{"formula": "rutile germanium oxide", "sg": "P42/mnm, No. 136", "xc": "revPBE", "computed min. direct gap [eV]": 1.407, "experiment": "band gap = 4.68 eV (rutile, 10 K, optical absorption)"}
{"formula": "tetragonal Al2 La3 O9 Ti1", "sg": "P4/mmm, No. 123", "case": "uniaxial [110] strain of +2%, laterally clamped", "xc": "DFT (PBE)", "DOS near EF (about ±0.4 eV) [states/eV per atom]": 0.211, "spin polarisation near the Fermi level [%]": 30.62, "highest spin magnetic moment among all atomic sites [μ_B]": 0.522, "strain-induced change in total energy [meV/atom]": 4.211, "uniaxial stress (+ tensile, − compressive) [GPa]": 6.070}